Calculated properties

wurtzite CdO (space group P63mc) by GGA-PBEsol (remark: without LO-TO splitting) => highest zone-center phonon frequency 436 cm-1; vs experimental value: CdO (rocksalt, Fm-3m): highest zone-centre phonon 262 cm⁻¹ (infrared measurements)
ZrSc2PbO6 (space group I-42m, no. 121) by GGA-PBEsol => hole mass (harmonic mean over directions) 1.352 m_e
GeSb2Te4, ultrathin sheet by PET-OMat-S (machine-learned potential) (remark: without LO-TO splitting) => highest zone-center phonon frequency 169 cm-1
InN, biaxially strained by +1.5% in the (0001) plane, cell otherwise fixed by r²SCAN (remark: doubtful: the gap is so narrow that the bands may be crossed or inverted) => calculated smallest direct gap 0.039 eV; vs experimental value: unstrained InN (P63mc): band gap 0.7 eV (300 K, direct)